DFT results

formula  space group  functional  average volume per atom [Å^3/atom]  experimental value
Hf19C12Te5  P-62m  DFT (r2SCAN)  15.9  -
2H-tantalum ditelluride  -  r2SCAN+rVV10  27.6  TaTe2 (C2/m): volume = 26.32 Å³/atom (diffraction)